Simulation summary

At the PET-OMAD-S (machine-learned potential) level, Ta2C3 (Pnma) shows a lowest optical phonon at the zone centre (negative if imaginary) of 106.6 cm⁻¹.
At the PBE+D3 level, Cd₃HgS₃Te (Cm) (lattice parameters set to HgZn₃S₃Te values) (remark: doubtful: a control may not isolate what it is meant to, or may not be quite as described) shows a theoretical smallest direct gap of 0.314 eV.
According to WC, Sn9Pb3O16 (C222) (remark: doubtful: it includes the strain energy of another functional's geometry) has a formation energy of -1.16 eV/atom.
At the PBE0@PBE level, a two-dimensional structure of SnPbO₂ (isotropic in-plane strain of +1.6%) shows a theoretical smallest direct gap of 4.011 eV.
According to GGA-PBE, Hg₆S₅Se (P3m1) has a density of 7.210 g/cm³, a mean distance to the nearest neighbour of 2.608 Å, a lattice constant a of 4.276 Å, a lattice constant c of 20.98 Å and a mean distance from the Hg site to its 4 nearest neighbours of 2.621 Å.
According to PET-OMAD-S (machine-learned potential), rock salt gallium(III) nitride (Fm3̄m) has a shear modulus (Hill average) of 154.5 GPa, a Young's modulus (Hill average) of 383.3 GPa, an energy relative to the wurtzite structure of 430.0 meV/atom, a Poisson's ratio (Hill average) of 0.241, a longitudinal speed of sound in a polycrystal of 7.826 km/s and a transverse speed of sound in a polycrystal of 4.573 km/s. In the lab, GaN (P63mc) shows a shear modulus of 123 GPa (isotropic average of measured elastic constants), a Young's modulus of 308 GPa (single crystal), a longitudinal speed of sound of 7.799 km/s (single crystal, average of measured single-crystal elastic constants) and a transverse speed of sound of 4.44 km/s (from the single-crystal elastic constants). In the lab, GaN (wurtzite, P63mc) shows a Poisson's ratio of 0.23.
According to GGA-PBEsol, In₂Sc₅N₇ (I4/mmm) has a lattice constant a of 3.195 Å, a lattice constant c of 31.89 Å, a density of 5.638 g/cm³, a mean distance to the nearest neighbour of 2.232 Å, a shortest distance from In to its first shell of neighbours of 2.259 Å and a longest distance from In to its first shell of neighbours of 2.345 Å.
According to GGA-PBE, NiLiO₆Br (P312) has a volume of 10.7 Å³/atom.